crystal & space group & system & method & result & experimental value \\
\hline
ordered Mg₀.₂₅Zn₀.₇₅O & R3m, #160 & - & DFT (LDA) & calculated bandgap 0.97 eV & Mg0.25Zn0.75O (alloy, wurtzite, P63mc): band gap 3.8 eV (film, 300 K, optical absorption) \\
HfNbC₂ (hafnium niobium carbide) & R3̄m, #166 & (112̄0) facet, slab thickness = 8.0 Å & DFT-PBE & DOS within ~0.2 eV of E_F 0.286 states/eV per atom & - \\
intermetallic AgIn & - & (100)-cut slab, t_film ≈ 12 Å, surface ∥ parent {101}_tet & DFT-PBE & a-axis length 3.658 Å; b-axis lattice constant 4.913 Å; avg. NN distance r_NN 2.966 Å; vertical height h between the lowest and highest atoms 10.49 Å & - \\
intermetallic MnAl & P4/mmm, #123 & - & DFT-PBEsol & a-axis length 2.733 Å; c-axis length 3.434 Å; mass density 5.303 g/cm3; avg. NN distance r_NN 2.585 Å; shortest interatomic distance 2.585 Å & a = 2.77, c = 3.54 Å (τ, tetragonally distorted CsCl type); MnAl (τ (L1_0), P4/mmm): density 5.2 g/cm³ \\